Simulation summary

- rhombohedral Hg3Pb4S6Se in #160, at a pressure of 1 GPa: optB88-vdW atomic volume 31.7 Å^3/atom
- tetragonal AlCsF4 in #123, cell parameters taken from RbAlF4: HSE06 (remark: without LO-TO splitting) highest optical phonon frequency at Γ 708 1/cm
- hexagonal In2BaO4 in #182: r²SCAN direction-averaged optical dielectric constant 3.700, direction-averaged n(0) 1.923
- trigonal Ti2CN4 in #164: DD-RSH-CAM calculated electronic band gap 2.10 eV
- tetragonal Al2Fe3Ti in #123: GGA-PBEsol minimum optical phonon frequency ω_min at the Γ point (imaginary modes negative) 153.7 1/cm
- tetragonal Al2PdIr2FeTi2 in #115, (001)-plane biaxial strain: +2%: HSE12s near-Fermi-level density of states (DOS, window half-width ≈ 0.2 eV) 0.397 states/eV per atom, spin polarisation of the electronic states near the Fermi level 18.41 %, largest local spin magnetic moment μ_spin 2.974 μB
- tetragonal Au5ScSi in #123: MACE-MPA-0 (machine-learned potential) heat of formation -0.33 eV/atom
- AlB2-type MgB2, +3% uniaxial strain parallel to [11-20]: PET-OMAD-S (machine-learned potential) atomic volume 9.7 Å^3/atom; vs lab value: unstrained MgB2 (P6/mmm): volume = 9.68 Å³/atom (diffraction)
- L12 CuAu3, (110)-plane biaxial strain: +1%: PET-MAD-S 1.6 (machine-learned potential) minimum optical phonon frequency ω_min at the Γ point (imaginary modes negative) 71.69 1/cm
- tetragonal Ti2SiSb3 in #115: r²SCAN-L near-Fermi-level density of states (DOS, window half-width ≈ 0.2 eV) 0.379 states/eV per atom
- tetragonal Co5MnP in #123: MACE-MPA-0 (machine-learned potential) heat of formation -0.14 eV/atom
- orthorhombic Zn3MgNa2Rb2P4 in #42: GGA-PBEsol heat of formation -0.44 eV/atom
- γ-TaNO: HSE06+BSE binding energy Eb of the lowest-energy direct exciton 0.304 eV, first bright exciton energy EX 3.339 eV, RI at 589 nm (incl. excitons) 2.761
- cubic PtOs4Hf in #216: HSE06 minimum optical phonon frequency ω_min at the Γ point (imaginary modes negative) -79.31 1/cm
- trigonal Al2NP in #156, +1% biaxial (0001) strain at constant perpendicular cell length: GGA-PBEsol ΔE vs. the undeformed cell 2.292 meV/atom, average in-plane stress (tensile positive) 2.488 GPa
- Sr2Zn2In2GaSn3 in C2: HSE06 calculated electronic band gap 0.00 eV